Calculated properties

SevenNet-l3i5+D3(BJ) (machine-learned potential) predicts that B1 In1 N1 P1 (R3m) (remark: without LO-TO splitting) has a top zone-centre optical mode of 1009 cm-1.
r2SCAN predicts that cubic SrF2 (-1.6% biaxial strain in the (110) plane) has a theoretical minimum vertical band gap of 7.772 eV.
PBEsol predicts that ordered Ba0.5Sr0.5ZrO3 (Fm-3m) has an a-axis lattice constant of 8.326 angstrom, a ρ of 5.793 g/cm³, an average nearest-neighbour interatomic distance of 2.254 angstrom, a shortest Ba nearest-neighbour distance of 2.944 angstrom and a maximum distance from Ba to its first-shell neighbors of 2.944 angstrom.
PBEsol gives Bi1 O3 Sc1 (Pm-3m) a V/N of 13.1 Å^3/atom. As measured, Bi1 O3 Sc1 (C2) has a volume of 13.73 Å³/atom (diffraction).
B3LYP gives Ga1 In1 N3 Sc1 (Imm2) (-1.2% biaxial strain in the (001) plane) a theoretical E_gap of 2.65 eV.
PBEsol predicts that ordered Sc0.25Al0.75N (Pm-3m) has an a-axis lattice constant of 4.188 angstrom, a ρ of 4.114 g/cm³, an average nearest-neighbour interatomic distance of 2.094 angstrom, a shortest Al nearest-neighbour distance of 2.094 angstrom and a maximum distance from Al to its first-shell neighbors of 2.094 angstrom.
r2SCAN gives O4 Si1 Ti1 (Cmmm) (+2% biaxial strain in the (001) plane) a V/N of 9.4 Å^3/atom.
PBE gives Hf1 O2 (P4_2/nmc) a Voigt–Reuss–Hill shear modulus of 40.32 GPa, a VRH Young's modulus of 112.4 GPa, an elastic stiffness c11 of 353.0 GPa, an elastic stiffness c12 of 226.0 GPa and an elastic stiffness c13 of 59.93 GPa. Measurements on Hf1 O2 (P21/c) find a shear modulus of 109.2 GPa (powder, sonic resonance at room temperature). Measurements on Hf1 O2 (phase not stated) find a Young's modulus of 220 GPa.
PET-OMat-S (machine-learned potential) predicts that ordered Hf0.5Zr0.25Ti0.25O2 (P2) has a V/N of 13.7 Å^3/atom.
SevenNet-0 (machine-learned potential) gives C4 Nb3 V1 (Pm-3m) (remark: without LO-TO splitting) a top zone-centre optical mode of 484 cm-1.
PBEsol predicts that YP (Fm-3m) (on the lattice of ErP) has an electronic DOS in a window of about ±0.2 eV centered on the Fermi energy of 0.118 states/eV per atom.
PBE predicts that La1 Lu1 O6 Sc2 (P-3m1) (+0.5% biaxial strain in the (0001) plane) has a V/N of 14.4 Å^3/atom.
HSE06@PBE predicts that ordered Sn0.5Ge0.25Si0.25O2 (R3m) has a theoretical E_gap of 4.40 eV.
MACE-MPA-0 (machine-learned potential) gives ordered In0.5Al0.25Ga0.25Sb0.25As0.75 (R3m) a K0 of 51 GPa.
r2SCAN predicts that Co1 Mn1 Ni1 Pd1 (Pmm2) has a magnetic moment per atom of 1.71 Bohr magnetons per atom.
PET-OMAD-S (machine-learned potential) predicts that BaZrAg2Sb4 (P4mm) has a K0 of 59 GPa.